First-principles data

Within MACE-MPA-0+D3(BJ) (machine-learned potential), monoclinic TiPtS2Se2 (P2/m) is found to have a shear modulus (VRH average) of 20.93 GPa, a Young's modulus E in the Hill approximation of 52.57 GPa, a Voigt-Reuss-Hill Poisson ratio ν_VRH of 0.256, a speed of sound (longitudinal, polycrystalline) of 3.111 km/s, a shear sound speed (polycrystalline) of 1.782 km/s and a Debye temperature Θ_D from the average sound velocity of 218.9 K. tetragonal YNbO4 (P-4m2) was studied in DFT-PBEsol, where its lattice constant a equals 3.556 Å, its cell parameter along the c axis equals 5.348 Å, its ρ_calc equals 6.037 g/cm3, its mean nearest-neighbour distance equals 2.088 Å, its shortest center-to-vertex distance in the Y coordination polyhedron equals 2.164 Å and its first-shell Y bond distance (max.) equals 2.164 Å. As measured, YNbO4 (C2/c) has a density of 5.52 g/cm³. Within DFT-PBE, Ru is found to have a lowest optical-branch frequency at the BZ center (negative for an imaginary mode) of 188.4 cm⁻¹. AlNbO4 (Imm2) (+3% biaxial strain in the (001) plane, other dimensions held) was studied in DFT-PBE, where its mean nearest-neighbour distance equals 1.878 Å, its shortest center-to-vertex distance in the Al coordination polyhedron equals 1.837 Å and its first-shell Al bond distance (max.) equals 2.013 Å. Within PET-OMat-S (machine-learned potential), orthorhombic ordered Ta0.5Nb0.5N (Fdd2) is found to have a bulk modulus B_0 of 332 GPa. triclinic Te2Se7 (P1) was studied in PET-OMAD-S (machine-learned potential), where its volume equals 25.5 A^3/atom. CsKHCl (P4mm) (+2.4% uniaxial strain along [001], other dimensions held) was studied in SevenNet-l3i5 (machine-learned potential), where its energy relative to the unstrained structure equals 1.122 meV/atom and its σ (uniaxial, tension positive) equals 0.380 GPa. AlB2-type ThAl2 was studied in LDA+SOC, where its volume equals 22.3 A^3/atom. In experiments on it, the volume is 23.13 Å³/atom (diffraction). Within DFT-r2SCAN, orthorhombic SnPbHf2O6 (Amm2) (biaxially strained by +2% in the (010) plane) is found to have a calculated E_gap of 2.76 eV. orthorhombic Ti2MoWCN (Imm2) (biaxially strained by +1% in the (001) plane) was studied in optB88-vdW, where its electronic density of states near the Fermi level (within about 0.2 eV) equals 0.854 states/eV per atom, its energy relative to the unstrained structure equals 3.499 meV/atom and its mean in-plane normal stress in the tension-positive convention equals 4.015 GPa. tetragonal LiAsO2 (P4mm) was studied in PBE+D3(BJ), where its ρ_calc equals 4.018 g/cm3, its mean nearest-neighbour distance equals 1.923 Å, its lattice constant a equals 3.641 Å, its cell parameter along the c axis equals 3.550 Å and its average of the 4 shortest interatomic distances from the As site equals 1.974 Å. CuAu-ordered CuInSe2 was studied in DFT-r2SCAN, where its formation energy per atom equals -0.56 eV per atom. As measured, CuInSe2 (I-42d) has a formation enthalpy of -200 kJ/mol. Within DFT-PBEsol, MnAl2O4 spinel (Fd-3m) (on the lattice of MnFe2O4) is found to have a magnetic moment of 0.71 Bohr magnetons per atom. Within DFT (LDA), 2H-GaSb is found to have a bulk modulus B_0 of 53 GPa. Experimentally, GaSb (zincblende, F-43m) has a bulk modulus of 56.3 GPa. Within GFN1-xTB (tight binding), monoclinic TaSi5C6 (Pm) is found to have a volume of 11.7 A^3/atom. Within DFT-r2SCAN, Cd4SnSiO8 (F-43m) is found to have a ρ_calc of 6.651 g/cm3, a mean nearest-neighbour distance of 1.944 Å, a lattice constant a of 8.977 Å and an average of the 6 shortest interatomic distances from the Cd site of 2.324 Å. orthorhombic CsCuO2 (Cmcm) was studied in DFT-PBEsol (remark: doubtful), where its average high-frequency dielectric constant equals 4.043 and its long-wavelength index of refraction (isotropic average) equals 2.011. Within DFT-PBEsol, triclinic In2GaAlN4 (P1) (P1 chemical order, 67% hetero-pairs) is found to have a total energy with respect to the Cm-ordered phase of -0.032 meV/atom. SnGeSi2O8 (Pmmm) (+1.5% uniaxial strain along [010]) was studied in rigid-ion Morse (force field), where its energy relative to the unstrained structure equals 2.120 meV/atom and its σ (uniaxial, tension positive) equals 4.710 GPa. hexagonal InP (P63mc) (at the lattice parameters of InAs) was studied in DFT-PBE (remark: without LO-TO splitting), where its highest optical phonon frequency at Γ equals 269 cm⁻¹. When unstrained InP (zinc blende (B3), F-43m) is measured, the highest zone-centre phonon is 306.9 cm⁻¹ (confocal micro-Raman). Al was studied in DFT-PBEsol, where its volume equals 16.2 A^3/atom. When Al (Fm-3m) is measured, the volume is 16.60 Å³/atom (diffraction). Within DFT-PBE, monoclinic HfTa2W2Cr (C2/m) is found to have a calculated E_gap of 0.00 eV. Within optB86b-vdW, trigonal InGa3Se2S2 (P3m1) (under 4 GPa pressure) is found to have an electron effective mass of 0.36 mₑ. hexagonal diamond Si was studied in DFT-PBE, where its volume equals 20.4 A^3/atom. Measurements on Si (Fd-3m) find a volume of 20.02 Å³/atom (300 K, diffraction).